At the DFT-PBEsol level, monoclinic GaAlAsP in #8 shows an atomic volume of 21.5 Å³/atom.

According to PBE+D3(BJ), monoclinic BiSbSe2Te in #12 has an atomic volume of 29.0 Å³/atom.

According to non-SCC DFTB+LJ (tight binding), 3C-silicon carbide in #216 has an atomic volume of 11.4 Å³/atom. Experiment gives it a volume of 10.35 Å³/atom (diffraction).

According to DFT-PBEsol, Ga2AlAsSb2 in F222 has an atomic volume of 21.4 Å³/atom.

At the CHGNet 0.3.0 (machine-learned potential) level, fcc gold shows an atomic volume of 18.2 Å³/atom. In experiments on it, the volume is 16.88 Å³/atom (293 K, diffraction).

According to DFT (LDA), CdTiCl6 in C2 has an atomic volume of 23.5 Å³/atom.

According to PET-OMat-S (machine-learned potential), L10 NiPd in P4/mmm has an atomic volume of 13.2 Å³/atom.

According to DFT-PBE, rhombohedral Ag2HN in #160 has an atomic volume of 13.8 Å³/atom.